Calculated properties

| Formula | Symmetry | System | Method | Calculated lowest direct band-gap energy E$_{dir}$ [eV] | observed |
|---|---|---|---|---|---|
| HP3-SiS$_2$ | - | - | PBEsol | 3.005 | - |
| K2Cd2Cl3I3 | P-4m2 | - | HSE06 | 2.063 | - |
| scandium niobium oxide ScNbO$_4$ | #115 | - | WC | 2.175 | ScNbO4 (monoclinic wolframite-type, P2/c): band gap 4.8 eV (powder, UV-vis diffuse reflectance) |
| marshite (CuI) | - | -1.5% biaxial strain in the (111) plane | r²SCAN | 1.648 | unstrained CuI (F-43m): band gap 2.95 eV |